First-principles data

NiAs-type BaO [P63/mmc]
functional: LDA
theoretical smallest direct gap: 2.427 eV
lab value: BaO (NaCl type, Fm-3m): smallest direct gap 3.98 eV (single crystal, 2 K, direct gap at X point)

NaCu2VS4 [P-42m], +1.2% uniaxial strain along [110]
functional: r2SCANh
theoretical smallest direct gap: 2.000 eV

MgAgAlTe3 [Cm]
functional: GW (G₀W₀@r2SCAN)
theoretical smallest direct gap: 1.965 eV

C5H14ClN3 [P21/c], under 8 GPa
functional: DSH
theoretical smallest direct gap: 7.617 eV

rock-salt GaN [Fm-3m]
functional: MN12-SX
theoretical smallest direct gap: 4.192 eV
lab value: GaN (wurtzite, P63mc): band gap 3.44 eV (300 K)

Ga2In2BAs5 [Cm]
functional: AM05
theoretical smallest direct gap: 0.218 eV

C4Cl3CoO4Pb [R3]
functional: HSE06+D3
theoretical smallest direct gap: 3.550 eV

SnCaK2Se4 [P2/m]
functional: HSEsol
theoretical smallest direct gap: 0.704 eV

Ag3NO3Se [R3c]
functional: HSE
theoretical smallest direct gap: 1.990 eV

MgGeO3 [P21/m], -3% [010] uniaxial strain
functional: SCAN0
theoretical smallest direct gap: 6.565 eV
lab value: unstrained MgGeO3 (Pbca): optical gap 5.68 eV (polycrystal, 295 K, diffuse reflectance)

YLaO3 [R-3]
functional: SCAN+rVV10
theoretical smallest direct gap: 4.854 eV

C5H12Cl2N2Pd [P212121], at 1.5 GPa
functional: B3LYP
theoretical smallest direct gap: 4.111 eV